When ReSTe (F-43m) is calculated with PET-MAD-S 1.6 (machine-learned potential), the V/N is 21.3 Å3/atom. Experimentally, ReSTe (F-43m) has a volume of 21.11 Å³/atom (296 K, diffraction).
We ran PBE+D3(BJ) on a neutral Pb vacancy in a sheet of PbGeS3 (20-atom cell) (remark: doubtful) and found that its valence band maximum below the vacuum level is 6.06 eV.
We ran PBE on Si-site As (next to 3 Co and 6 Ti) in TiCoSi (P31m) (1 of 9 replaced) and found that its a-axis lattice constant is 6.043 Å, its unit cell dimension c is 3.707 Å, its ⟨d⟩ from the doped site to its 9 NNs is 2.528 Å and its ΔV_atom/V_atom is 0.444 %.
We ran PBEsol on the (001) surface plane of FeF2 (P42/mnm) (4.2 Å slab) (remark: not the ground state) and found that its average nearest-neighbor distance ⟨d_NN⟩ is 1.919 Å, its slab thickness between the outermost nuclei is 2.711 Å and its minimum atomic pair distance r_min is 1.915 Å.
We ran HSE06 on Ni2O3 (R-3c) and found that its largest on-site spin moment is 1.177 Bohr magnetons.
When Y2Al4InGaN8 (C2/m) is calculated with r2SCAN, the electron effective mass m* is 0.23 mₑ.
When a neutral O interstitial in NaLiTaNbO6 (R3) (pure-element reservoirs, 40-atom supercell) is calculated with SevenNet-l3i5+D3(BJ) (machine-learned potential), the energy of formation is 1.48 eV.
When the (11-20) surface of MgCd4Se5 (R3m) (6.5 Å film) is calculated with PBE, the CBM depth below vacuum is 4.08 eV.
We ran r2SCAN+D4 on rhombohedral Sb2Se3 and found that its calculated min. direct gap is 0.197 eV. As measured, Sb2Se3 (orthorhombic, Pnma) has a smallest direct gap of 1.17 eV (298 K).
When a neutral Ti interstitial in Pb2ZrTiO6 (Pm) (30-atom cell, from the pure elements) is calculated with PBE (remark: doubtful: it includes the strain energy of another functional's geometry), the energy of formation is 2.24 eV.
We ran PBE on HfGeSi2O8 (Pmmm) and found that its compression modulus is 226 GPa.
When YInAlN3 (Cm) is calculated with PBE, the mass density is 5.153 g/cm3, the average nearest-neighbor distance ⟨d_NN⟩ is 2.030 Å, the a-axis lattice constant is 6.048 Å, the lattice parameter b is 10.51 Å, the unit cell dimension c is 5.531 Å and the cell angle beta (conventional cell) is 90.16 °.
When the (11-20) surface plane of AlB2P2As (P3m1) (5.2 Å slab) is calculated with PBE+D3(BJ) (remark: doubtful: it includes the strain energy of another functional's geometry), the surface energy σ is 1.36 J/m^2.
We ran PBE on the (11-20) surface plane of Ni2Al5 (R-3m) (5.7 Å slab) and found that its average nearest-neighbor distance ⟨d_NN⟩ is 2.438 Å, its slab thickness between the outermost nuclei is 4.380 Å and its minimum atomic pair distance r_min is 2.341 Å.
We ran LDA on the (100) surface plane of IrNiGaBi (Pmn21) (7.8 Å slab) and found that its density of states within about 0.2 eV of the Fermi energy is 0.557 states/eV per atom.
When the (111) surface plane of auricupride (AuCu3) (8.7 Å slab) is calculated with PBE, the average nearest-neighbor distance ⟨d_NN⟩ is 2.625 Å, the slab thickness between the outermost nuclei is 6.669 Å and the minimum atomic pair distance r_min is 2.592 Å.
When a neutral Pt vacancy in pyrite-type PtBi2 (Pa-3) (24-atom cell, Bi-rich) is calculated with PET-OMat-S (machine-learned potential), the energy of formation is 0.76 eV.
We ran revPBE on the (11-20) surface plane of CuFeOSe (P3m1) (3.5 Å slab) (remark: not the ground state) and found that its density of states within about 0.2 eV of the Fermi energy is 0.888 states/eV per atom, its spin polarization around the Fermi energy is -16.42 % and its largest on-site spin moment is 3.116 Bohr magnetons.
We ran PET-OMAD-S+D3(BJ) (machine-learned potential) on a two-dimensional crystal of rhombohedral MoS2 (1L) and found that its cleavage energy E_cl is 0.88 J/m^2.
When the (111) surface of Co (Fm-3m) (10.0 Å film) is calculated with PBEsol, the average nearest-neighbor distance ⟨d_NN⟩ is 2.413 Å, the slab thickness between the outermost nuclei is 7.934 Å and the minimum atomic pair distance r_min is 2.405 Å.
When a neutral B vacancy (next to 6 B) in B6P (R-3m) (28-atom cell) is calculated with r2SCAN+D3(BJ), the calculated largest energy gap near the Fermi level is 0.729 eV and the calculated energy gap between occupied and unoccupied states is 0.000 eV. Experimentally, undoped B6P (boron carbide type, R-3m) has a band gap of 3.3 eV (300 K, indirect, E perpendicular to c, optical absorption).
We ran PBEsol on the (11-20) surface plane of rhombohedral GeSe (15.7 Å slab) and found that its valence band maximum below the vacuum level is 4.79 eV. In experiments on GeSe (orthorhombic layered, Pnma), the ionisation energy is 5.48 eV (XPS).
When the (11-20) surface plane of LuCoTeSe (P3m1) (3.7 Å slab) is calculated with LDA, the average nearest-neighbor distance ⟨d_NN⟩ is 2.451 Å, the slab thickness between the outermost nuclei is 2.885 Å and the minimum atomic pair distance r_min is 2.295 Å.
When ordered Sn0.75Si0.25S2 (C2) is calculated with PET-OMat-S (machine-learned potential), the θ_D from elastic constants is 206.5 K.
When C substituting for N (next to 1 In and 5 Sc) in Sc3InAlN5 (Cm) (1 in 15) is calculated with r2SCAN (remark: doubtful: the moment doesn't fit the electron count, so bands are partly filled on this k-mesh), the total magnetization of the cell is 0.524 Bohr magnetons and the largest on-site spin moment is 0.198 Bohr magnetons.
When In2GaAlO6 (R3) is calculated with PBEsol, the hole eff. mass (directional harmonic avg.) is 1.657 mₑ, the G_H is 86.79 GPa, the aggregate Young's modulus Y (VRH) is 224.1 GPa, the C11 is 348.3 GPa, the C12 is 157.6 GPa and the C13 is 99.16 GPa.
When Ge-site Al (site 6 of 7) in Ge7C (Cm) (Al doping level: 7.14%) is calculated with GFN1-xTB (tight binding) (remark: doubtful: it relaxed to a cell whose proportions differ from the given one's by over 8%), the density of states within about 0.4 eV of the Fermi energy is 0.263 states/eV per atom.
When Ge8SSe7 (Pm) is calculated with rev-vdW-DF2, the calculated largest energy gap near the Fermi level is 0.715 eV and the calculated energy gap between occupied and unoccupied states is 0.715 eV.
When a neutral interstitial Li atom in InB2P2As (I-4m2) (pure-element reservoirs, 30-atom supercell) is calculated with PBEsol, the energy of formation is 0.96 eV.
When Ti-site vanadium in SrTiO3 (R3m) (V doping level: 14.3%) is calculated with PBEsol, the largest on-site spin moment is 0.520 Bohr magnetons.
We ran PBE on neutral N on the C site in Ta2Nb2CN3 (P3m1) (calculated in a cell of 32 atoms) and found that its density of states within about 0.4 eV of the Fermi energy is 0.273 states/eV per atom.
When the (010) surface plane of monoclinic Li2ZrO3 (C2/c) (4.5 Å slab) is calculated with r2SCAN, the CBM depth below vacuum is 2.73 eV.